Computed values

r²SCAN gives thorium(IV) phosphide (I-43d, No. 220) a magnetization M of 0.00 μ_B/atom.
r²SCAN gives ScLuSbTe (Pmma, No. 51) a magnetization M of 0.00 μ_B/atom.
r²SCAN predicts that Ti4HfB4C3 (P-3m1, No. 164) has a magnetization M of 0.00 μ_B/atom.
optB86b-vdW gives hafnium molybdate (P-3m1, No. 164) a magnetization M of 0.00 μ_B/atom.
r²SCAN predicts that Ta4InBa3O12 (Im-3m, No. 229) has a magnetization M of 0.00 μ_B/atom.
r²SCAN predicts that Bi3La3Li6Te4O24 (I4132, No. 214) has a magnetization M of 0.00 μ_B/atom.
r²SCAN gives Ir2TaLi (Fm-3m, No. 225) a magnetization M of 0.00 μ_B/atom.
GGA-PBEsol predicts that FeIrSb5Te (C2/m) has a magnetization M of 0.00 μ_B/atom.
Experimentally, PtMnGe (P-62c) has a saturation moment per atom of 1.1 μB (powder, 1.8 K, SQUID magnetometry). r²SCAN gives PtMnGe (Pnma, No. 62) a magnetization M of 0.00 μ_B/atom.
r2SCAN+U gives BaCoS2O8 (P4/ncc, No. 130) (remark: the magnetic order is undecided) a magnetization M of 0.00 μ_B/atom.
r2SCANh gives Ag6Hg2ZrTiNb6O24 (R3) a magnetization M of 0.00 μ_B/atom.
r2SCANh predicts that Ti3CaO7 (C2/c, No. 15) has a magnetization M of 0.00 μ_B/atom.
r²SCAN gives YZnAl (P63/mmc) a magnetization M of 0.00 μ_B/atom.
GGA-PBEsol gives MgNi4Cd2Sn (P4/mmm) a magnetization M of 0.00 μ_B/atom.
HSE gives WAlZnCuN4 (I-4, No. 82) a magnetization M of 0.00 μ_B/atom.
r2SCAN+rVV10 predicts that zirconium dibromide (R-3m, No. 166) has a magnetization M of 0.00 μ_B/atom.